| Crystal | Space group | System | Theory | Calculated band gap [eV] | observed |
|---|---|---|---|---|---|
| In3AsS3 | Cm | - | RS-DDH | 1.26 | - |
| Ba3Rh6Zn2Cd | C2/m | - | LDA | 0.00 | - |
| InCd2KSe2S2 | Fmm2 | - | HSE12 | 2.18 | - |
| KBr2 | C2/m | +4.5% equibiaxial strain in (100) | PBE0-1/3 | 4.78 | - |
| Na2SnGeCl6 | R3 | - | vdW-DF | 3.03 | - |
| Co5Ni | P4/mmm | - | r2SCAN | 0.00 | - |
| TeO2 | Fdd2 | - | HSE06 | 4.38 | TeO2 (amorphous): optical gap = 3.37 eV |
| spinel Ga2ZnO4 | Fd-3m | uniaxially strained by -0.5% along [111] | r2SCAN | 3.24 | - |
| CdBa2TeO6 | R-3 | +2.4% equibiaxial strain in (0001) | DD-RSH-CAM | 4.04 | unstrained CdBa2TeO6 (I4/m): band gap = 3.3 eV (powder, diffuse reflectance) |
| ZnCdSn2P3As | P1 | - | LDA+U | 0.30 | - |
| FeNaS3 | R-3 | +1% equibiaxial strain in (0001) | N12-SX | 0.00 | - |
| MgSc2N | R-3m | - | HSE12s | 0.00 | - |
| TiAu2Li2S4 | I-42m | - | HSE06 | 1.82 | - |
| ScBrI2 | Cm | - | HSE06+D3(BJ) | 3.35 | - |
| NaBO2 | Cmc21 | uniaxially strained by +1.5% along [010] | DD-RSH-CAM | 9.45 | - |
| Cu2PtFe | P4mm | at the lattice parameters of FeNiCu2 | HSE06 | 0.00 | - |
| CuAgCaSi2 | I-4m2 | P = 6 GPa | HSE06 | 0.00 | - |
| KCl2F | P4/mmm | at the lattice parameters of RbCl2F | DD-r²SCANH | 5.89 | - |
| NaK2RbCl4 | P2/m | - | HSE06 | 6.14 | - |
| W2B | I4/mcm | -0.75% equibiaxial strain in (110) | HSE06 | 0.00 | unstrained W2B (I4/mcm): band gap = 0 eV (a metal, no gap) |
| V6CuAg3 | Amm2 | - | N12 | 0.00 | - |
| Ru3Ni2 | R-3m | at the lattice parameters of Ni2Cu3 | PBEsol | 0.00 | - |
| Ag2CuTaTe4 | P-42m | at 1.5 GPa | r²SCANh | 1.81 | - |
| PdNb4 | C2/m | - | LDA | 0.00 | - |